DFT results

Q: What does DFT (PBEsol) give for 3R-copper indium oxide (remark: without LO-TO splitting)?
A: The maximum zone-center phonon frequency (no LO-TO splitting) is 656 1/cm.
As measured, it has a highest zone-centre phonon of 678 cm⁻¹ (3-layer polytype, powder, Raman).

Task: estimate the PET-OMat-S (machine-learned potential) result for ZnTiCO (R3m) (remark: without LO-TO splitting).
Answer: maximum zone-center phonon frequency (no LO-TO splitting) 742 1/cm

Q: What does DFT (PBEsol) give for GaAl3P2As2 (Pm) (remark: without LO-TO splitting)?
A: The maximum zone-center phonon frequency (no LO-TO splitting) is 420 1/cm.

Q: What does SevenNet-0+D3(BJ) (machine-learned potential) give for fluorite calcium fluoride (biaxial ε∥ = +2%, (001) plane) (remark: without LO-TO splitting)?
A: The maximum zone-center phonon frequency (no LO-TO splitting) is 310 1/cm.
In experiments on unstrained CaF2 (fluorite, Fm-3m), the highest zone-centre phonon is 320 cm⁻¹ (Raman spectroscopy).